Calculated properties

## Nb4CN3 (Cmmm), +3% shear strain between [001] and [100]
DFT-r2SCAN results
avg. NN distance r_NN: 2.165 angstrom
shortest N–neighbor distance in the first coordination shell: 2.188 angstrom
d_max from N to its first coordination shell: 2.344 angstrom

## PtCdH6 (No. 148), external pressure of 1.5 GPa
HSE06@PBE results
calculated E_gap: 1.84 eV

## tungsten phosphide (No. 187)
PET-OMat-S (machine-learned potential) results
remark: without LO-TO splitting
highest optical phonon frequency at Γ: 390 1/cm

## C, sheet, +1.6% biaxial strain in its plane
DFT-r2SCAN results
remark: without LO-TO splitting
highest optical phonon frequency at Γ: 1505 1/cm

## fcc copper
DFT-PBEsol results
atomic volume: 11.5 A^3/atom
measured: volume = 11.81 Å³/atom (diffraction)

## InCd (No. 166)
LAK results
calculated E_gap: 0.00 eV

## IrLaGe3 (No. 107), external pressure of 6 GPa
DFT (LDA) results
atomic volume: 18.3 A^3/atom

## AlGaIn4N6 (No. 156)
DFT-r2SCAN results
elastic modulus C33: 289.2 GPa
elastic modulus C44: 56.00 GPa
Poisson's ratio (Hill): 0.313
empirically estimated Vickers hardness: 10.01 GPa
longitudinal acoustic velocity (polycrystalline average): 6.206 km/s
transverse acoustic velocity v_T in polycrystalline form: 3.237 km/s

## TiHfSr2O6 (No. 38), (001) in-plane biaxial strain of -1.6%
DFT-PBE results
remark: doubtful
average electron effective mass: 2.29 m0

## HgCd2S3 (No. 119), (001) in-plane biaxial strain of +2%
LAK results
strain energy E_s: 3.340 meV per atom
mean in-plane stress σ_∥ (positive = tensile): 0.917 GPa

## ordered ZrSe0.5Te1.5 (No. 164), ordering with P-3m1 symmetry, 20% of pairs unlike
PBE+D3(BJ) results
atomic volume: 28.0 A^3/atom

## PbZrSr2O6 (No. 83), constrained to the Sr2ZrSnO6 lattice
HSE06@PBE results
calculated lowest direct bandgap: 3.547 eV

## goethite (HFeO2), under uniaxial strain of +1.5% in the [100] direction
WC results
net magnetization: 0.00 μB/atom

## Au2Rb2I5Cl (No. 8), (100) in-plane biaxial strain of -3%
DFT (LDA) results
average electron effective mass: 0.14 m0

## cobalt ditelluride (No. 205)
DFT-PBE results
electronic density of states near the Fermi level (within about 0.4 eV): 0.728 states/eV per atom

## ε-dititanium nitride, under uniaxial strain of +3% in the [100] direction, other dimensions fixed
MACE-MPA-0 (machine-learned potential) results
remark: without LO-TO splitting
highest optical phonon frequency at Γ: 539 1/cm

## ordered GaSe0.25S0.75 (No. 6)
DFT-r2SCAN results
atomic volume: 23.7 A^3/atom

## Ti5Hf2N7 (No. 12), ordering with C2/m symmetry, 43% of pairs unlike
PET-OMat-S (machine-learned potential) results
formation enthalpy: -1.78 eV atom⁻¹

## AlGa2InP4 (No. 6)
DFT (LDA) results
directional harmonic mean hole mass ⟨1/m_h*⟩⁻¹: 0.239 m0

## Sn2GeC7 (Imm2)
PET-OMat-S (machine-learned potential) results
atomic volume: 11.9 A^3/atom

## Zn2ScTe3H (No. 187)
DFT-PBEsol results
electronic density of states near the Fermi level (within about 0.2 eV): 0.150 states/eV per atom

## WC-type vanadium mononitride (No. 187)
DFT-PBEsol results
avg. Fermi velocity v_F: 2.449 10⁵ m/s

## Si2GeO6 (No. 21), (100) in-plane biaxial strain of +1.2%
DFT-PBEsol results
atomic volume: 15.0 A^3/atom

## GaIn2BiSe6 (No. 146), sheared by +3.6% between the [11-20] and [0001] axes
PBE0@PBE results
calculated E_gap: 1.72 eV

## BST50 (No. 225)
DFT-PBEsol results
D_calc: 5.645 g/cc
avg. NN distance r_NN: 2.135 angstrom
cell parameter a: 7.885 angstrom
average of the 12 shortest interatomic distances from the Sr site: 2.788 angstrom

## L10 CuNi
PET-OMat-S (machine-learned potential) results
formation enthalpy: 0.04 eV atom⁻¹

## AlInZnO4 (No. 74), under uniaxial strain of -4.5% in the [010] direction
DFT-r2SCAN results
calculated lowest direct bandgap: 2.997 eV

## scheelite-type calcium molybdate, (001) in-plane biaxial strain of -1.5%
DFT-r2SCAN results
perpendicular strain ε_⊥ along the (001) normal: 1.194 %

## Cu5Pt (No. 166)
MACE-MPA-0 (machine-learned potential) results
remark: without LO-TO splitting
highest optical phonon frequency at Γ: 227 1/cm

## calcium orthogermanate (No. 14)
DFT-PBEsol results
atomic volume: 14.1 A^3/atom
measured: Ca2GeO4 (Pnma): volume = 14.46 Å³/atom (295 K, diffraction)

## stannite-type CFTSe, under uniaxial strain of -0.5% in the [110] direction
DFT-PBEsol results
atomic volume: 22.3 A^3/atom

## ZrO2 (Pca21), -1% biaxial strain in the (001) plane
DFT-PBEsol results
remark: without LO-TO splitting
highest optical phonon frequency at Γ: 726 1/cm
measured: unstrained ZrO2 (monoclinic, P21/c): highest zone-centre phonon = 753 cm⁻¹ (powder, Raman spectroscopy)